Calculated properties

[LDA (VWN)] gallium phosphide GaP in R-3m, #166, shear strain of +4.5% between the [11-20] and [1-100] directions: calculated VBM–CBM gap = 0.45 eV [experiment: unstrained GaP (F-43m): band gap = 2.2 eV (surface-barrier photoresponse)]
[PBEsol] U-Pd-Ga compound UPd2Ga3 in P6/mmm, #191 (remark: not the ground state): E_form = -0.42 eV per atom
[PBEsol+DMFT] cesium vanadium antimonide CsVSb in P4/nmm, #129: calculated VBM–CBM gap = 0.00 eV
[PET-OMat-S (machine-learned potential)] GdC2 in C2/c: E_form = -0.28 eV per atom [experiment: GdC2 (I4/mmm): formation enthalpy = -101.2 kJ/mol (298 K, solid-state galvanic cell)]